Calculated properties

| compound | symmetry | system | functional | remark | result | experiment |
|---|---|---|---|---|---|---|
| polar orthorhombic (Pca21) ZrO2 with Ga on 3.12% of the cation sites and F on 1.56% of the anion sites | - | stress-free, one quasi-random Zr31GaO63F cell | HSE06 | not checked against measurements | cell length a 5.275 Å; unit-cell parameter b 5.053 Å; lattice constant c 5.080 Å | - |
| polar orthorhombic (Pca21) Hf0.5Zr0.5O2 with Al on 12.5% of the cation sites, Ti on 6.25% of the cation sites and compensating vacancies on 3.12% of the O sites | - | stress-free, one quasi-random Hf13Zr13Al4Ti2O62 cell | HSE06 | not checked against measurements; the polar phase is strongly distorted; a more distorted form of the stress-free polar phase is lower | cell length a 5.290 Å; unit-cell parameter b 4.972 Å; lattice constant c 5.086 Å | - |
| polar orthorhombic (space group No. 29) ZrO2 with Sc on 6.25% of cation sites, compensating V_O on 1.56% and uncompensated V_O on 3.12% of O sites | - | zero external stress, random alloy modelled by one Zr30Sc2O61 SQS | r²SCAN+rVV10 | not checked against measurements | cell length a 5.259 Å; unit-cell parameter b 5.059 Å; lattice constant c 5.079 Å | - |
| Lu2AlSi2 | Immm | axes a < b < c | r2SCAN | - | cell length a 3.997 Å; b-axis lattice constant 5.622 Å; lattice parameter c 8.396 Å | a = 4.001, b = 5.662, c = 8.416 Å (diffraction, on the paper's own axes) |
| Ga0.75Sc0.25N in the NaCl (B1) structure containing 16.7% gadolinium on the metal sites | - | zero external stress, random alloy modelled by one Ga28Sc12Gd8N48 SQS | r2SCAN | not checked against measurements | cell length a 4.529 Å | - |
| rock salt AlN with Ca on 12.5% of the cation sites and Si on 12.5% of the cation sites | - | stress-free, one quasi-random Al36Ca6Si6N48 cell | PBEsol | not checked against measurements | cell length a 4.145 Å | - |
| molybdenum phosphide (MoP) | P-6m2, no. 187 | - | r2SCAN | - | cell length a 3.237 Å; lattice parameter c 3.184 Å | a = 3.223, c = 3.191 Å (WC type) |
| MAX-phase Ti2GaN | - | - | r2SCAN | - | cell length a 2.997 Å; lattice parameter c 13.256 Å | a = 3.004 Å (hexagonal) |
| wurtzite ZnO with Mg on 58.3% of the cation sites | - | stress-free, one quasi-random Mg28Zn20O48 cell | r2SCAN | not checked against measurements | cell length a 3.258 Å; lattice constant c 5.137 Å | - |
| zinc blende Ga0.75Sc0.25N with In on 16.7% of the cation sites | - | stress-free, one quasi-random Ga28Sc12In8N48 cell | LDA | not checked against measurements | cell length a 4.621 Å | - |
| wurtzite-phase AlN in which 12.5% of the cations are replaced by magnesium and 12.5% by zirconium, with the substituents filling neighboring basal cation layers one by one | - | Al36Mg6Zr6N48 cell at its equilibrium lattice parameters | LDA | not checked against measurements | cell length a 3.160 Å; lattice constant c 5.101 Å | - |
| Ruddlesden-Popper Sr4Ti3O10 | - | (001) film at +3% biaxial strain, space group Aea2, the ideal Ruddlesden-Popper cell's axes a ≤ b | LDA | not checked against measurements; the Ruddlesden-Popper cell can't hold tilts that may lower it | a-axis length 3.964 Å; b lattice parameter 3.964 Å; lattice parameter c 27.138 Å; V per formula unit 213.27 Å3; mean metal–anion–metal bridging angle between octahedra 170.1 degrees | - |
| polar o-HfO2 with 6.25% of the cations replaced by Ba and 3.12% of the O sites left vacant as compensation | - | zero external stress, random alloy modelled by one Hf30Ba2O62 SQS | r2SCAN | not checked against measurements | cell length a 5.295 Å; unit-cell parameter b 5.030 Å; lattice constant c 5.121 Å | - |
| polar orthorhombic (Pca21) ZrO2 with Al on 6.25% of the cation sites and compensating vacancies on 1.56% of the O sites | - | (111) film at 0% biaxial strain, one quasi-random Zr30Al2O63 cell | PBEsol | not checked against measurements | cell length a 5.246 Å; unit-cell parameter b 5.034 Å; lattice constant c 5.047 Å | - |
| layered hexagonal AlN (layers constrained to be planar) with 25% of the cations replaced by B atoms that fill adjacent basal planes one after another | - | Al36B12N48 cell at its equilibrium lattice parameters | PBEsol | not checked against measurements | cell length a 3.286 Å; lattice constant c 4.041 Å | - |
| layered hexagonal (held flat) Al0.75Sc0.25N with P on 8.33% of the anion sites | - | zero external stress, random alloy modelled by one Al36Sc12P4N44 SQS | PBEsol | not checked against measurements | cell length a 3.450 Å; lattice constant c 4.385 Å | - |
| polar Pca2₁ Hf0.5Zr0.5O2 with cation-site fractions of 12.5% La and 12.5% Nb | - | zero external stress, random alloy modelled by one Hf12Zr12La4Nb4O64 SQS | PBEsol | not checked against measurements | cell length a 5.294 Å; unit-cell parameter b 5.101 Å; lattice constant c 5.128 Å | - |
| (Be, Sn)-codoped w-GaN with Be on 12.5% and Sn on 12.5% of cation sites | - | zero external stress, random alloy modelled by one Ga36Be6Sn6N48 SQS | r²SCAN+rVV10 | not checked against measurements | cell length a 3.178 Å; lattice constant c 5.159 Å | - |
| (Mg, Ge)-codoped w-GaN with Mg on 4.17% and Ge on 4.17% of cation sites | - | zero external stress, random alloy modelled by one Ga44Mg2Ge2N48 SQS | PBEsol | not checked against measurements | cell length a 3.187 Å; lattice constant c 5.189 Å | - |
| orthorhombic (oIII, Pca2_1) Hf0.5Zr0.5O2 with 1.56% of its oxygen sites left vacant without charge compensation | - | (111) thin film under -2% biaxial strain, one quasirandom Hf16Zr16O63 supercell | PBEsol | not checked against measurements | cell length a 5.194 Å; unit-cell parameter b 5.003 Å; lattice constant c 5.016 Å | - |
| (Mg, La) co-substituted perovskite CaTiO3 (1 Mg on Ti sites and 2 La on Ca sites per 8 formula units) | - | minimum-energy configuration among those sampled, fully optimized, P1 symmetry, a ≤ b ≤ c in pseudocubic notation | r²SCAN+rVV10 | not checked against measurements | a-axis length 3.837 Å; b lattice parameter 3.847 Å; lattice parameter c 3.855 Å; V per formula unit 56.90 Å3 | - |
| ZrO2:Ge in the polar orthorhombic phase at 12.5% cation substitution, the dopants filling adjacent (100) cation planes in turn | - | Zr28Ge4O64 cell at its equilibrium lattice parameters | PBEsol | not checked against measurements | cell length a 5.233 Å; unit-cell parameter b 5.027 Å; lattice constant c 5.068 Å | - |
| polar o-Hf0.5Zr0.5O2 with 18.8% of the cations replaced by Y and 4.69% of the O sites left vacant as compensation | - | zero external stress, random alloy modelled by one Hf13Zr13Y6O61 SQS | PBEsol | the polar phase is strongly distorted; a more distorted form of the stress-free polar phase is lower | cell length a 5.231 Å; unit-cell parameter b 5.114 Å; lattice constant c 5.119 Å | - |
| polar orthorhombic (Pca21) Hf0.5Zr0.5O2 with Cr on 6.25% of the cation sites and compensating vacancies on 1.56% of the O sites | - | stress-free, one quasi-random Hf15Zr15Cr2O63 cell | LDA | not checked against measurements | cell length a 5.185 Å; unit-cell parameter b 4.986 Å; lattice constant c 4.998 Å | - |